With r²SCAN+D4, we obtain for tetraphosphorus heptoxide (P-1, #2) a mean atomic volume of 14.2 A^3/atom. In experiments on P4O7 (P21/c), the volume is 15.12 Å³/atom (diffraction).